Computed values

When Heusler Rh2CuSn (Fm-3m) (+1.2% biaxial strain in the (001) plane) is calculated with LDA, the volume is 14.2 A^3/atom. In experiments on unstrained Rh2CuSn (Fm-3m), the volume is 14.51 Å³/atom (diffraction).

We ran MACE-MPA-0 (machine-learned potential) on trigonal BiInGa2O6 (#164) and found that its elastic constant C44 is 89.65 GPa, its isotropic Poisson ratio (VRH) is 0.328, its longitudinal wave velocity of the polycrystalline aggregate is 5.687 km/s, its S-wave velocity of the polycrystalline material is 2.880 km/s and its elastic-constant Debye temperature TD is 410.1 K.

When monoclinic ordered AlP0.375As0.625 (#6) is calculated with GFN1-xTB (tight binding), the elastic-constant Debye temperature TD is 369.5 K.

We ran PBEsol on tetragonal Y2Ni2O3S3 (#115) and found that its ΔHf is -1.49 eV atom⁻¹.

We ran GLLB-SC on β-quartz SiO2 and found that its calculated direct gap Eg,dir is 9.705 eV. In the lab, SiO2 (P42/mnm) shows an optical gap of 8.75 eV (single crystal, 290 K, optical absorption threshold).

We ran PBE on tetragonal ordered Ga0.6Al0.4N (#119) and found that its calculated direct gap Eg,dir is 2.298 eV. Experiment gives Ga0.6Al0.4N (alloy, wurtzite, P63mc) a band gap of 4.22 eV (film, 295 K, optical transmission).

When orthorhombic Pb4SSeTe2 (#25) (+1.6% biaxial strain in the (010) plane) is calculated with PBE, the harmonic mean of the directional hole effective masses is 0.135 mₑ, the E_strain is 4.822 meV atom⁻¹ and the average in-plane stress (tensile positive) is 1.398 GPa.

We ran EAM (force field) on orthorhombic TaMo (#65) (+2.25% biaxial strain in the (100) plane) and found that its volume is 17.0 A^3/atom.

We ran WC on hexagonal Co5Cu (#189) (+3.6% uniaxial strain along [1-100], other dimensions held) and found that its net spin moment is 1.35 μB per atom.

When GaSb is calculated with PBE, the HV (empirical estimate) is 4.409 GPa, the longitudinal wave velocity of the polycrystalline aggregate is 3.986 km/s, the S-wave velocity of the polycrystalline material is 2.364 km/s and the elastic-constant Debye temperature TD is 249.7 K. When it is measured, the Knoop hardness is 4.41 GPa, the longitudinal speed of sound is 4.26 km/s (298 K), the transverse speed of sound is 2.52 km/s and the Debye temperature is 265 K.

When hexagonal YN (#194) (started as NiAs type) is calculated with PBE, the volume is 15.1 A^3/atom. In the lab, YN (Fm-3m) shows a volume of 14.65 Å³/atom (diffraction).

When orthorhombic InGa2Sb3 (#44) (-2% biaxial strain in the (001) plane) is calculated with PBEsol, the volume is 29.8 A^3/atom.

We ran PET-OMAD-S (machine-learned potential) on trigonal ordered CdSe0.5Te0.5 (#156) (at 2 GPa) and found that its lowest optical phonon frequency at Γ (imaginary shown as negative) is 24.15 1/cm.

We ran PBE on tetragonal ordered Sn0.2Ge0.8Te (#139) (at 6 GPa) and found that its a-axis lattice constant is 4.173 Å, its c lattice constant is 29.43 Å, its theoretical density is 6.786 g/cm³, its mean nearest-neighbour distance is 2.900 Å, its smallest first-neighbour distance of tellurium is 2.876 Å and its longest Te–X distance (X = first-shell neighbor) is 3.042 Å.

When Ga4Sb3P (P-43m) is calculated with MACE-MPA-0 (machine-learned potential), the Hill shear modulus is 28.03 GPa, the E_Hill is 71.57 GPa, the elastic constant C11 is 76.11 GPa, the elastic constant C12 is 42.06 GPa, the elastic constant C44 is 39.15 GPa and the isotropic Poisson ratio (VRH) is 0.277.

We ran PBE on rhombohedral YLuO3 (#161) (+1.5% uniaxial strain along [11-20]) (remark: doubtful: it includes the strain energy of another functional's geometry) and found that its E_strain is 0.324 meV atom⁻¹.

We ran PBEsol on wurtzite GaN (P63mc) (+1% uniaxial strain along [0001]) and found that its mean transverse strain ε_trans is -0.187 %.

When trigonal Al2AsBi (#156) is calculated with PBE (remark: without LO-TO splitting), the ω_max(Γ) is 338 1/cm.

We ran PBEsol on tetragonal Mg2ZnP2 (#139) (remark: doubtful: the cell is unstable against strain in DFT) and found that its elastic constant C11 is 100.8 GPa, its elastic constant C12 is 38.54 GPa, its elastic constant C13 is 15.75 GPa, its elastic constant C33 is 157.0 GPa and its elastic constant C44 is -39.46 GPa.

We ran PET-OMat-S (machine-learned potential) on hexagonal Nb3Co3Ge2Si (#189) and found that its Hill shear modulus is 86.24 GPa, its E_Hill is 224.4 GPa, its elastic constant C11 is 283.5 GPa, its elastic constant C12 is 121.4 GPa, its elastic constant C13 is 155.7 GPa and its elastic constant C33 is 261.4 GPa.

We ran HSE06@PBE on a sheet of ZnBi2Te4 (+3.6% biaxial strain in its plane) and found that its calculated direct gap Eg,dir is 1.313 eV.

We ran PBE+D4 on tetragonal In2CO (#123) (+1% biaxial strain in the (001) plane) and found that its mean density of states in a window of roughly ±0.2 eV centred on EF is 0.160 states/eV per atom and its Fermi velocity averaged over the Fermi surface is 7.620 10⁵ m/s.

When orthorhombic GeSi2O6 (#21) (-1.5% biaxial strain in the (001) plane) is calculated with PBE (remark: doubtful), the harmonic mean of the directional hole effective masses is 2.407 mₑ.

We ran PBEsol on VCuBr2F (P2/m) and found that its volume is 19.1 A^3/atom.

We ran SCAN on trigonal ordered PbSi0.5Ge1.5 (#156) and found that its mean density of states in a window of roughly ±0.2 eV centred on EF is 0.147 states/eV per atom.

When a sheet of SnGeS2TeSe is calculated with PBE, the a-axis lattice constant is 3.657 Å, the b lattice parameter is 12.98 Å, the mean nearest-neighbour distance is 2.575 Å, the vertical distance between the top and bottom atoms is 3.970 Å, the smallest first-neighbour distance of tellurium is 2.821 Å and the longest Te–X distance (X = first-shell neighbor) is 2.961 Å.

We ran PBE on orthorhombic FeCoPtNi (#47) (remark: without LO-TO splitting) and found that its ω_max(Γ) is 236 1/cm.

We ran rSCAN on trigonal ZrTaWC3 (#164) (-0.8% uniaxial strain along [1-100]) and found that its mean density of states in a window of roughly ±0.4 eV centred on EF is 0.306 states/eV per atom.

When tetragonal ScYN2 (#123) (on the lattice of ScInN2) is calculated with r2SCAN, the bulk modulus B is 261 GPa.

When orthorhombic NaMnHg2F7 (#74) is calculated with r2SCAN, the net spin moment is 0.00 μB per atom.

We ran SevenNet-l3i5 (machine-learned potential) on WMoO6 (Cmcm) (-3% biaxial strain in the (001) plane) and found that its volume is 13.9 A^3/atom.

We ran r2SCAN0 on LaNbO4 (P-4m2) and found that its calculated E_gap is 3.88 eV. Measurements on LaNbO4 (C2/c) find an optical gap of 4.35 eV (from a fit that allows for excitons, at an unstated temperature, by diffuse reflectance, on a powder).